Sb$_{4}$Se$_{3}$ (space group Pnma, #62), 0.5 GPa by optB88-vdW => calculated direct gap E$_{g}$,dir 1.049 eV
SrC$_{2}$ (space group C2/c, #15), at the lattice parameters of BaC$_{2}$ by HSE06 => calculated direct gap E$_{g}$,dir 4.303 eV
Sr$_{2}$LaTaO$_{6}$ (space group C2/m, #12), at the lattice parameters of Ba$_{2}$LaTaO$_{6}$ by r²SCAN => calculated direct gap E$_{g}$,dir 4.270 eV
MgGeP$_{2}$ (space group I$\bar{4}$2d, #122) by PBEsol+D3(BJ) => calculated direct gap E$_{g}$,dir 1.221 eV; vs experimental value: MgGeP2 (sphalerite, F-43m): band gap = 2.0 eV
PtSe$_{2}$ (space group Fd$\bar{3}$m, #227) by HSE06 => calculated direct gap E$_{g}$,dir 1.610 eV
Rb3BAs2 (space group C2/c), +3.6% shear strain between [001] and [010] by HSE06 => calculated direct gap E$_{g}$,dir 2.382 eV
MgCd$_{2}$Zn$_{4}$O$_{7}$ (space group Cm, #8), (001) plane strained biaxially by -0.5% by optB88-vdW => calculated direct gap E$_{g}$,dir 0.957 eV
In$_{3}$GaTe$_{2}$SeS (space group Cm, #8), sheared by +2.25% between the [001] and [010] axes by HSE06+D3(BJ) => calculated direct gap E$_{g}$,dir 1.134 eV, strain energy E$_{s}$ 1.174 meV atom⁻¹, σ$_{shear}$ 0.564 GPa
AlBP$_{2}$ (space group Pmn2$_{1}$, #31), +0.75% [100] uniaxial strain by LC-ωPBE => calculated direct gap E$_{g}$,dir 6.026 eV
Hf$_{3}$Pt$_{2}$SSe$_{9}$ (space group P3m1, #156), +1% [1$\bar{1}$00] uniaxial strain by RS-DDH+SOC => calculated direct gap E$_{g}$,dir 1.346 eV
CuBiOTe (space group P4/nmm, #129) by HSEsol+SOC => calculated direct gap E$_{g}$,dir 0.342 eV
NaLiSe (space group P4/nmm) by r²SCAN => calculated direct gap E$_{g}$,dir 3.248 eV
AuBO$_{2}$ (space group C2/c, #15) by HSE06+D3 => calculated direct gap E$_{g}$,dir 3.111 eV
tausonite (SrTiO$_{3}$) by HSE06 => calculated direct gap E$_{g}$,dir 3.695 eV; vs experimental value: smallest direct gap = 3.75 eV (cubic perovskite, Γ-Γ)
Rh2O3(II)-type Ga$_{2}$O$_{3}$, ε$_{biax}$ = +2% in the (100) plane, all other strains zero by HSE06 => calculated direct gap E$_{g}$,dir 3.979 eV; vs experimental value: unstrained Ga2O3 (β, C2/m): smallest direct gap = 4.9 eV (ARPES)
6H-SiC (space group P63mc), +0.8% biaxial strain in the (0001) plane by WC => calculated direct gap E$_{g}$,dir 3.054 eV; vs experimental value: unstrained SiC (3C, F-43m): smallest direct gap = 6.0 eV (298 K)
TeP$_{2}$O$_{6}$F$_{2}$ (space group P$\bar{3}$, #147), (0001) plane strained biaxially by -0.5% by r²SCAN+D3(BJ) => calculated direct gap E$_{g}$,dir 4.313 eV
beta-V$_{2}$O$_{5}$ (space group P2$_{1}$/m, #11) by PBE0 => calculated direct gap E$_{g}$,dir 3.961 eV; vs experimental value: V2O5 (Pmmn): smallest direct gap = 2.3 eV (powder, diffuse reflectance)
BaTiAs$_{2}$O$_{8}$ (space group P$\bar{3}$m1, #164) by HSE06 => calculated direct gap E$_{g}$,dir 4.301 eV
Ge3N4 (space group P31c), +2.4% biaxial strain in the (11-20) plane by HSEsol => calculated direct gap E$_{g}$,dir 3.534 eV
rhombohedral RbLi2YCl6 (space group R-3, rhombohedral), at 6 gigapascals by HSE06 => calculated direct gap E$_{g}$,dir 6.862 eV
MgO (space group P4$_{2}$/mnm, #136), -1.5% [110] uniaxial strain by LDA => calculated direct gap E$_{g}$,dir 3.451 eV; vs experimental value: unstrained MgO (Fm-3m): band gap = 7.7 eV (approximate)
MgHg4STe4 (space group I-4m2), +0.75% biaxial strain in the (001) plane by HSE06 => calculated direct gap E$_{g}$,dir 0.515 eV, strain energy E$_{s}$ 0.494 meV atom⁻¹, average of the two in-plane principal stresses (tension taken as positive) 0.319 GPa
K2HfTeO6 (space group Fm-3m) by HSE06 => calculated direct gap E$_{g}$,dir 4.402 eV